We ran r2SCAN meta-GGA on HfTa2VO8 (space group C222) and found that its average volume per atom is 13.1 A^3/atom.
When CoPd2ZrSi4 (space group Pm, monoclinic) is calculated with PET-OMat-S (machine-learned potential) (remark: doubtful: it relaxed to a cell whose proportions differ from the given one's by over 8%), the average volume per atom is 15.0 A^3/atom.
We ran optB88-vdW on PtMoTi2 (space group P4/mmm, tetragonal) and found that its average volume per atom is 15.8 A^3/atom.
We ran PET-OMAD-S (machine-learned potential) on Ba5Ga5Sn (space group P-6m2) (+1.2% biaxial strain in the (0001) plane) and found that its average volume per atom is 30.4 A^3/atom.
We ran SOGGA on Al3Zn5La2 (space group P-4m2, tetragonal) (at p = 1.5 GPa) and found that its average volume per atom is 18.9 A^3/atom.
We ran r2SCAN meta-GGA on V6CSb (space group R-3, rhombohedral) and found that its average volume per atom is 13.3 A^3/atom.
When PbGe14Si (space group P3m1, trigonal) is calculated with r2SCAN meta-GGA, the average volume per atom is 23.6 A^3/atom.
We ran LDA+U on SrBi2PbO6 (space group R3) and found that its average volume per atom is 15.9 A^3/atom.
We ran PET-OMat-S (machine-learned potential) on PdBaS3 (space group P6_3/mmc, hexagonal) and found that its average volume per atom is 23.8 A^3/atom.
We ran DFT-LDA on C10H6N4O4 (space group Fmmm) (at 0.5 GPa) and found that its average volume per atom is 8.7 A^3/atom. Measurements on C10H6N4O4 (Fmmm) at ambient pressure find a volume of 9.86 Å³/atom (293 K, diffraction).
We ran r2SCAN meta-GGA on SnCdCu2S2Se2 (space group Amm2, orthorhombic) and found that its average volume per atom is 22.8 A^3/atom.
We ran BEEF-vdW on MnPtRh2 (space group P4/mmm) (at 2.5 GPa) and found that its average volume per atom is 14.3 A^3/atom.
When CaGeTe2 (space group R-3m, rhombohedral) is calculated with HSE06 hybrid DFT, the average volume per atom is 29.7 A^3/atom.
We ran r2SCAN meta-GGA on IrRe3 (space group Pm-3m, cubic) (+1% biaxial strain parallel to (001)) and found that its average volume per atom is 14.7 A^3/atom.
We ran MACE-MPA-0 (machine-learned potential) on PdKCsSe2 (space group Imm2, orthorhombic) and found that its average volume per atom is 31.4 A^3/atom.
When orthorhombic AlKO2 (+1.6% biaxial strain parallel to (001)) is calculated with DFT (PBEsol), the average volume per atom is 14.5 A^3/atom. In the lab, unstrained AlKO2 (Pbca) shows a volume of 14.35 Å³/atom (diffraction).
When CuPt4Ni4 (space group I4/mmm, tetragonal) is calculated with DFT (PBEsol), the average volume per atom is 12.8 A^3/atom.
When TiH4 (space group C2/c, monoclinic) (at p = 2 GPa) is calculated with r2SCAN+D3(BJ), the average volume per atom is 6.2 A^3/atom.
We ran optPBE-vdW on WRhBaO6 (space group P312, trigonal) and found that its average volume per atom is 15.5 A^3/atom.
We ran r2SCAN meta-GGA on Ba3CaO4 (space group Cmmm) and found that its average volume per atom is 19.4 A^3/atom.
When Ir2Co2PtAl5 (space group C2/m) is calculated with DFT (PBEsol), the average volume per atom is 12.9 A^3/atom.
When Ga6InAs7 (space group R3m, rhombohedral) is calculated with MACE-MPA-0 (machine-learned potential), the average volume per atom is 24.5 A^3/atom.
When Al3Cu7Ru2 (space group I-4m2, tetragonal) is calculated with PET-OMat-S (machine-learned potential), the average volume per atom is 12.8 A^3/atom.
When Sn3Pb4Se2Te5 (space group R3m, rhombohedral) (-0.75% biaxial strain parallel to (0001)) is calculated with DFT (PBEsol), the average volume per atom is 30.7 A^3/atom.